Simulation summary

Compound & Space group & System & experimental value & Theory & Remark & Result \\
\hline
pyrochlore cadmium pyrotantalate & - & - & - & r2SCAN+D3(BJ)-ATM & - & calculated min. direct gap 3.090 eV \\
ZrPd2Au & I4/mmm & at 20 GPa & - & r2SCAN & - & cell length a 3.942 Å; lattice constant c 7.865 Å; calculated density 13.61 g/cm3; mean nearest-neighbour (NN) spacing 2.784 Å; shortest Pd–neighbor distance in the first coordination shell 2.784 Å; longest Pd bond length in the first coordination shell 2.788 Å \\
trigonal KRhSe$_2$ & P-3m1 & lattice fixed to that of KRhS$_2$ & - & r2SCAN & without LO-TO splitting & top zone-centre optical mode 272 cm^-1 \\
W2RuAl & Cmmm & - & - & r2SCAN & - & calculated density 13.77 g/cm3; mean nearest-neighbour (NN) spacing 2.617 Å; cell length a 5.234 Å; b lattice parameter 8.287 Å; lattice constant c 2.757 Å; average distance from the Al site to its 12 nearest neighbors 2.770 Å \\
NiAs-type SnCu & - & - & volume 19.33 Å³/atom (diffraction) & PET-OMAD-S (machine-learned potential) & - & volume 18.2 Å^3/atom \\
Zr3NbO8 & P-43m & - & - & SCAN & - & N(E) within ~0.4 eV of E$_F$ 0.447 states/eV per atom \\
rhombohedral ordered MgS$_{0.5}$Se$_{0.5}$ & R-3m & - & - & r2SCAN & - & cell length a 3.768 Å; lattice constant c 18.47 Å; calculated density 3.502 g/cm3; mean nearest-neighbour (NN) spacing 2.648 Å; shortest S–neighbor distance in the first coordination shell 2.631 Å; longest S bond length in the first coordination shell 2.631 Å \\
orthorhombic SrCaZnAs$_2$ & Cmc2$_1$ & - & - & PBEsol & - & volume 24.3 Å^3/atom \\